| Compound | Symmetry | Case | Method | Remark | Result | experiment |
|---|---|---|---|---|---|---|
| boron nitride (BN) | - | sheet, in-plane strain: +1%, biaxial | PBE | - | theoretical direct band gap 4.571 eV | - |
| MgInAlO4 | Imma | - | PBEsol | - | orientationally averaged effective hole mass (harmonic average) 1.403 m_0 | - |
| SnGe | P6₃mc | - | SevenNet-l3i5 (machine-learned potential) | - | Hill shear modulus 16.59 GPa; polycrystalline Young's modulus (Hill) 45.26 GPa; relative total energy (Pmma phase taken as zero) -19.80 meV/atom; ν_VRH 0.364; calculated Vickers hardness (empirical relation) 2.505 GPa; polycrystalline P-wave velocity 3.777 km/s | - |
| defect chalcopyrite zinc gallium selenide | - | - | LDA | - | average volume per atom 22.8 Å^3/atom | - |
| Ba2CaIrO6 | Fm-3m | - | PW91 | not the ground state; doubtful | N(E) within ~0.2 eV of EF 0.269 states/eV per atom; spin polarization around the Fermi energy 27.69 % | - |
| HfWCN | R3m | - | r2SCAN | - | a-axis length 3.153 Å; c-axis length 15.44 Å; crystal density 14.55 g/cm³; mean nearest-neighbour distance 2.195 Å | - |
| Co₄InTl | P-6m2 | - | LDA | - | average volume per atom 13.3 Å^3/atom | - |
| InGaSe₃ | R-3 | - | BLYP | - | average volume per atom 26.9 Å^3/atom | - |
| NbTi₂ReS₈ | P3m1 | - | PBE+D3(BJ) | - | formation energy per atom -1.03 eV/atom | - |
| beta-silicon nitride | - | under uniaxial strain of +3.6% in the [1-100] direction | revPBE | - | average ε∞ 4.297; long-wavelength refractive index n∞ averaged over polarisation directions 2.073 | unstrained Si3N4 (P63/m): electronic permittivity 4; unstrained Si3N4 (β, P63/m): refractive index 2.05 (at 589 nm, least principal value) |
| Zr2CSn MAX phase | P63/mmc | +0.75% biaxial strain in the (0001) plane | r2SCAN | - | out-of-plane strain normal to (0001) -0.499 % | - |
| TaNbP₂ | Pc | ε_biax = -1.5% in the (001) plane | SevenNet-0 (machine-learned potential) | - | average volume per atom 15.9 Å^3/atom | - |
| chromium tantalate (CrTaO₄) | I4₁md | ε_biax = +1.6% in the (110) plane | vdW-DF-C09 | - | magnetic moment per atom 0.50 Bohr magnetons per atom | - |
| MoTaSi2 | Pmm2 | at 2.5 GPa | optB88-vdW | - | N(E) within ~0.4 eV of EF 0.566 states/eV per atom | - |
| TiNbSi₂ | R-3m | - | PBEsol | - | N(E) within ~0.2 eV of EF 0.589 states/eV per atom; avg. Fermi velocity vF 3.587 10⁵ m/s; unscreened plasma energy averaged over polarisation directions 3.742 eV; intraband plasma energy for polarisation parallel to the basal plane 4.023 eV; ωp ∥ c 3.104 eV; ρ × λ (directional average) 13.80 10⁻¹⁶ Ω m² | - |
| CsRb₂V₃O₆ | P1 | - | r2SCAN | - | largest atomic spin magnetic moment 1.730 Bohr magnetons | - |